{"compound": "cubic perovskite BaTiO3", "system": "-1.5% equibiaxial strain in (001)", "method": "MACE-MPA-0 (machine-learned potential)", "cell volume per atom [Å^3/atom]": 12.9, "expt.": "unstrained BaTiO3 (Pm-3m): volume 12.87 Å³/atom (diffraction)"}
{"compound": "HoMn2CAs", "space_group": "Cmcm, No. 63", "method": "DFT (PBE)", "cell volume per atom [Å^3/atom]": 13.9}
{"compound": "D023 HfAl3", "space_group": "I4/mmm", "method": "r2SCAN meta-GGA", "cell volume per atom [Å^3/atom]": 16.8}
{"compound": "MnCoSn2", "space_group": "Fm-3m, No. 225", "system": "-0.8% equibiaxial strain in (111)", "method": "PET-OMat-S (machine-learned potential)", "remark": "not the ground state", "cell volume per atom [Å^3/atom]": 15.5}
{"compound": "ordered Sn0.5Ge0.25Si0.25", "space_group": "Pm, No. 6", "system": "uniaxially strained by -3% along [001]", "method": "MACE-MPA-0 (machine-learned potential)", "cell volume per atom [Å^3/atom]": 27.9}
{"compound": "AlInO3", "space_group": "R-3c", "method": "SevenNet-0 (machine-learned potential)", "cell volume per atom [Å^3/atom]": 10.3}
{"compound": "ordered TiSi0.75Ge0.25", "space_group": "P2/m, No. 10", "system": "+0.5% equibiaxial strain in (001)", "method": "DFT (PBE)", "cell volume per atom [Å^3/atom]": 15.2}
{"compound": "Mg3CTe", "space_group": "Pm-3m, No. 221", "system": "+1.6% equibiaxial strain in (001)", "method": "PBEsol+D3(BJ)", "cell volume per atom [Å^3/atom]": 17.8}